First-principles data

When rhombohedral Al2B3N5 in R3m (-1.5% uniaxial deformation along [0001]) is calculated with SevenNet-0 (machine-learned potential), the energy difference ΔE with respect to the unstrained lattice is 3.477 meV atom⁻¹ and the σ_uniaxial (tensile > 0) is -9.607 GPa.
When hexagonal Al2SbCl in P-6m2 is calculated with DFT (PBE), the mean density of states in a window of roughly ±0.2 eV centred on EF is 0.261 states/eV per atom.
When orthorhombic Ti2SO in Imm2 (-1% uniaxial deformation along [100]) is calculated with DFT (PBEsol), the volume is 12.1 A^3/atom.
We ran DFT (PBE) on BaZnO2 in P3121 (+1.5% biaxial strain in the (0001) plane, other dimensions held) (remark: doubtful) and found that its energy difference ΔE with respect to the unstrained lattice is 4.224 meV atom⁻¹.
We ran DFT (PBE) on rhombohedral Au2In3Sb (gold indium antimonide) in R3m (-2.25% isotropic strain within the (0001) plane) and found that its volume is 25.6 A^3/atom.
In experiments on LaOF (R-3m), the volume is 15.96 Å³/atom (diffraction). We ran DFT (PBEsol) on LaOF in F-43m and found that its volume is 15.4 A^3/atom.
We ran DFT (PBE) on Mg2Co5GeC2 in P4/mbm and found that its cell parameter a is 8.657 Å and its lattice constant c is 2.815 Å.
We ran DFT (PBEsol) on orthorhombic LiTaO3 (lithium tantalum oxide) in Cmcm (remark: without LO-TO splitting) and found that its highest optical phonon frequency at Γ is 878 1/cm.
When In3GaP4 in P-43m is calculated with DFT (PBEsol) (remark: without LO-TO splitting), the highest optical phonon frequency at Γ is 327 1/cm.
When monoclinic ordered NbAs0.5P1.5 in Cm is calculated with MACE-MPA-0 (machine-learned potential), the bulk modulus B is 164 GPa.
When CuO (C2/c) is measured, the volume is 10.13 Å³/atom (diffraction). We ran LAK on tetragonal CuO (copper oxide) in P4_2/mmc and found that its volume is 11.3 A^3/atom.
We ran DFT (PBEsol) on trigonal Ga2AlSb3 (gallium aluminum antimonide) in P3m1 (remark: without LO-TO splitting) and found that its highest optical phonon frequency at Γ is 323 1/cm.
Experiment gives BP (F-43m) a volume of 11.77 Å³/atom (diffraction). We ran rev-vdW-DF2 on hexagonal BP in P6_3/mmc and found that its volume is 15.9 A^3/atom.
When tetragonal TiNbO4 (titanium niobium oxide) in P-4m2 is calculated with DFT (PBEsol), the cell parameter a is 3.449 Å, the lattice constant c is 5.074 Å, the ρ is 5.634 g/cc and the mean distance to the closest neighbouring atom is 1.960 Å.
We ran r2SCANh on ScPb2SbO6 in P4/mmm (remark: doubtful: the step to a band edge, which was taken from another method's bands, may not hold here) and found that its calculated minimum vertical band gap is 3.420 eV.
We ran B3LYP on tetragonal Na2La2Si3O10 in I4/mmm (-2.4% isotropic strain within the (001) plane) and found that its calculated minimum vertical band gap is 5.427 eV.
When rhombohedral Zn2TiGeO6 in R3 is calculated with DFT (PBE), the bulk modulus B is 174 GPa.
We ran DFT (PBEsol) on Fe2AsBr in P-6m2 (at 15 GPa) and found that its net spin moment is 0.58 μB/atom.
When rhombohedral Sc2GaAlO6 (scandium gallium aluminum oxide) in R3 is calculated with DFT (PBE), the electron effective mass m* is 0.61 m0.
When trigonal Cu3Mn3BiSb2 (copper manganese bismuth antimonide) in P3m1 is calculated with SevenNet-0 (machine-learned potential), the modulus of rigidity (Hill average) is 16.86 GPa, the polycrystalline Young's modulus (Hill) is 46.99 GPa, the stiffness matrix element C11 is 99.25 GPa, the stiffness matrix element C12 is 63.51 GPa, the stiffness matrix element C13 is 60.41 GPa and the stiffness matrix element C33 is 93.83 GPa.
When tetragonal ScAlSb2 (scandium aluminum antimonide) in P4/mmm is calculated with r2SCAN meta-GGA, the volume is 25.0 A^3/atom.
When ScAlN2 in P3m1 is calculated with HSEsol, the calculated minimum vertical band gap is 4.454 eV.
When trigonal TlIn3Sb4 (thallium indium antimonide) in P3m1 is calculated with SevenNet-0 (machine-learned potential), the volume is 37.2 A^3/atom.
When tetragonal CaCuO2 (calcium copper oxide) in P4/mmm (+1.2% isotropic strain within the (001) plane) is calculated with DFT-LDA, the mean density of states in a window of roughly ±0.2 eV centred on EF is 0.180 states/eV per atom, the average Fermi velocity is 6.550 10⁵ m/s, the energy difference ΔE with respect to the unstrained lattice is 4.598 meV atom⁻¹ and the direction-averaged in-plane stress σip (positive for tension) is 6.018 GPa.